| formula | symmetry | case | method | remark | result | experiment |
|---|---|---|---|---|---|---|
| Co1 Ni3 (11-20) surface | No. 187 | 3.7 Å film | PBEsol | - | theoretical band gap 0.00 eV | - |
| HfGe2 | P3212 | Zr substituting for Hf, 1 in 9 | r2SCAN | - | substitution energy -0.29 eV | - |
| lacroixite (NaAlPO4F) | - | neutral oxygen self-interstitial, 48-atom cell, from the pure elements | TM | doubtful: it includes the strain energy of another functional's geometry | formation energy 2.21 eV | - |
| Mg1 O3 Zn2 | No. 20 | magnesium-site copper, 1 in 8 | TPSSh | - | theoretical widest gap near the Fermi level 1.658 eV; theoretical gap between filled and empty levels 1.658 eV; net spin moment of the cell 1 μB; largest spin moment on one atom 0.687 μB | Mg1 O3 Zn2 (alloy, P63mc): band gap = 3.99 eV (film, optical transmission) |
| Zn2SnGeAs4 | I-4 | (100) surface, 14.4 Å film | r2SCAN | - | ionization energy 5.19 eV | - |
| B1 Ni1 Rh2 Sc1 | No. 123 | rhodium-site manganese, 1 in 12 | r2SCAN+rVV10 | - | density of states within about 0.4 eV of the Fermi level 0.219 states/eV per atom; spin polarisation near the Fermi level -34.00 %; net spin moment of the cell 2.194 μB; largest spin moment on one atom 2.546 μB | - |
| Al1 As2 In3 P2 | No. 38 | arsenic-site germanium, 1 in 8 | r2SCAN+SOC | doubtful: it includes the strain energy of another functional's geometry | substitution energy 1.70 eV | - |
| ordered Fe3Sn0.5Si0.5 | No. 123 | - | PBEsol | - | lattice constant a 3.960 Å; lattice constant c 5.991 Å | - |
| O8 Ta2 Zn3 | No. 15 | tantalum-site lutetium, 1 in 4 | DD-PBE0 | - | theoretical widest gap near the Fermi level 4.211 eV; theoretical gap between filled and empty levels 0.000 eV; net spin moment of the cell 2 μB; largest spin moment on one atom 0.653 μB | undoped O8 Ta2 Zn3 (C2/c): band gap = 4.5 eV (powder, UV-Vis diffuse reflectance) |
| PtGaGe | F-43m | Cu substituting for Pt, 1 in 8 | r2SCAN | - | lattice constant a 5.944 Å; mean distance from the doped site to its 8 nearest neighbours 2.532 Å; change in volume per atom -1.220 % | - |
| N2 Se1 Th2 | No. 164 | selenium-site antimony, 1 in 6 | HSE06 | doubtful: a hybrid seldom loses a moment, so this one has probably kept a false state from its start | theoretical widest gap near the Fermi level 1.474 eV; theoretical gap between filled and empty levels 0.000 eV; net spin moment of the cell 0.000 μB; largest spin moment on one atom 0.000 μB | - |
| Al1 I4 Tl1 | No. 14 | iodine-site selenium (site 1 of 4), 1 in 16 | PBEsol | - | net spin moment of the cell 1 μB; largest spin moment on one atom 0.269 μB | - |
| Nb3 Sn2 V4 | No. 164 | neutral tin-on-niobium antisite (next to 6 Sn and 8 V), 36-atom cell | SOGGA | - | density of states within about 0.4 eV of the Fermi level 1.003 states/eV per atom | - |
| Ag3 La5 | No. 123 | lanthanum-site strontium (next to 8 Ag and 6 La), 1 in 20 | HSE06 | - | density of states within about 0.4 eV of the Fermi level 0.951 states/eV per atom | - |
| Fr2MgS2 | Ibam | neutral Mg interstitial, 30-atom cell | r2SCAN | - | largest shift of a host atom 0.649 Å | - |
| Al1 Ga2 Pd2 (11-20) surface | No. 164 | 8.4 Å film | r2SCAN | doubtful | density of states within about 0.2 eV of the Fermi level 0.381 states/eV per atom | - |